With PBE+D3(BJ), we obtain for LiH2N (No. 138) a static dielectric constant of 6.4. Calculations on Li (No. 225) with PET-OMAD-S (machine-learned potential) yield a volume of 20.2 Å³ per atom. Experiment gives it a volume of 21.35 Å³/atom (diffraction). Calculations on Mn2HgSeTe2 (P3m1) with DFT-PBEsol (remark: not the ground state) yield a net magnetic moment of 1.64 μB per atom. With DFT-PBE, we obtain for IrCo (No. 166) (-0.75% biaxial strain in the (0001) plane) (remark: not the ground state) a volume of 12.8 Å³ per atom. Calculations on Nb4S3Se3Te2 (No. 156) with MACE-MPA-0 (machine-learned potential) (remark: doubtful: it includes the strain energy of another functional's geometry) yield a formation energy of -0.77 eV per atom. With DFT-PBE, we obtain for Li4FeF7 (F-43m) a bulk modulus of 55 GPa. With DFT-PBEsol, we obtain for CoPt6Si (No. 123) a net magnetic moment of 0.00 μB per atom. With rigid-ion Morse (force field), we obtain for body-centered tetragonal ZnO an energy relative to the zinc blende structure of 3.03 meV/atom. Calculations on CuPt-ordered GaAlAs2 (R3m) with DFT-PBE (remark: without LO-TO splitting) yield a highest zone-center phonon frequency of 349 cm⁻¹. With DFT-PBE, we obtain for Mg2ZrTiS6 (No. 146) a theoretical smallest direct gap of 1.386 eV. Calculations on zincblende TaC (at 3 GPa) with DFT-PBE (remark: doubtful: it includes the strain energy of another functional's geometry) yield an enthalpy relative to the rocksalt structure of 575.2 meV/atom. With DFT (LDA), we obtain for Na2NiO2 (No. 71) (+1% uniaxial strain along [100]) a volume of 11.7 Å³ per atom. Measurements on unstrained Na2NiO2 (Cmc21) find a volume of 11.84 Å³/atom (diffraction). With DFT-PBE, we obtain for a free-standing 2D crystal of BiInSTe2 (remark: doubtful) an ionization potential of 5.03 eV. With HSE06@PBE, we obtain for HfSiO4 (Ima2) (+1% uniaxial strain along [100]) a theoretical smallest direct gap of 6.163 eV. Calculations on AlSb with DFT-r2SCAN yield a volume of 29.6 Å³ per atom. In the lab, it shows a volume of 28.86 Å³/atom (diffraction). Calculations on Si2CGe (No. 115) (+2% biaxial strain in the (001) plane) with GFN1-xTB (tight binding) yield a volume of 16.6 Å³ per atom.